In the lab, unstrained CuInTe2 (I-42d) shows a volume of 29.33 Å³/atom (diffraction).
Task: estimate the DFT-PBE result for CuInTe₂ [C2/m] ((100)-plane biaxial strain: +0.5%).
Answer: atomic volume 25.4 Å³/atom

Q: What does DFT-PBE give for NbMn [Cmmm]?
A: The calculated energy band gap is 0.00 eV.

Task: estimate the DFT-PBE result for CdHg₅Te₆ [C2].
Answer: effective mass of electrons 0.28 mₑ

Q: What does PBE+U give for Na₂CoTi₃O₈ [R3]?
A: The magnetization M is 0.00 μB/atom.

Task: estimate the MACE-MPA-0 (machine-learned potential) result for CaHf₂O₅ [Cmcm].
Answer: atomic volume 14.8 Å³/atom

Q: What does DFT-PBEsol give for In₃Al₄P₃As₄ [R3m] (under uniaxial strain of +0.8% in the [0001] direction)?
A: The mean transverse strain ε_trans is -0.179 %.

Q: What does PET-OMAD-S (machine-learned potential) give for cubic ReO₃?
A: The wavenumber of the lowest-lying optical phonon at the Brillouin zone centre (negative if imaginary) is 359.0 cm^-1.

Task: estimate the DFT-r2SCAN result for Sc₃InN₄ [P2₁/m] (under uniaxial strain of -1.5% in the [100] direction).
Answer: atomic volume 11.7 Å³/atom

Task: estimate the DFT-PBEsol result for GaAlN₂ [R3̄m] (at a pressure of 12 GPa).
Answer: a 2.883 Å, unit-cell edge length c 14.12 Å, theoretical density 6.113 g cm⁻³, average nearest-neighbor distance 2.025 Å, minimum distance from Ga to its nearest neighbors 2.067 Å and longest Ga bond length in the first coordination shell 2.067 Å

Q: What does SevenNet-0 (machine-learned potential) give for Tl₆Sb₅Bi [P4̄m2] (under uniaxial strain of -1% in the [100] direction)?
A: The E_strain is 0.262 meV per atom and the longitudinal stress in uniaxial tension (+) or compression (−) is -0.209 GPa.

Q: What does rSCAN give for MgSnCSe [R3m] (-1.6% uniaxial strain along [11-20])?
A: The atomic volume is 21.6 Å³/atom.

Task: estimate the DFT-PBE result for LaPbAlNbO₆ [P4/nmm].
Answer: atomic volume 12.5 Å³/atom

Q: What does DFT (LDA) give for InB3N2As2 [Pmm2] (remark: doubtful: the gap is so narrow that the bands may be crossed or inverted)?
A: The calculated Eg (direct) is 0.039 eV.

In experiments on K2As2SnS6 (P-3), a = 6.717, c = 7.204 Å (293 K, diffraction). In experiments on K2As2SnS6 (phase not stated), the density is 3.18 g/cm³ (calculated from X-ray cell).
Q: What does DFT-PBEsol give for K₂As₂SnS₆ [P3̄]?
A: The theoretical density is 3.217 g cm⁻³, the average nearest-neighbor distance is 2.465 Å, the a is 6.668 Å, the unit-cell edge length c is 7.226 Å and the mean bond length between the K site and its 7 nearest neighbours is 3.261 Å.

In experiments on unstrained MgO (rocksalt, Fm-3m), the band gap is 7.5 eV (direct).
Task: estimate the DFT-r2SCAN result for zinc blende MgO (in the ZnO lattice).
Answer: calculated Eg (direct) 4.330 eV

Task: estimate the DFT (LDA) result for TaIr₃ [Pm3̄m] (in the HfIr₃ lattice).
Answer: wavenumber of the lowest-lying optical phonon at the Brillouin zone centre (negative if imaginary) 120.1 cm^-1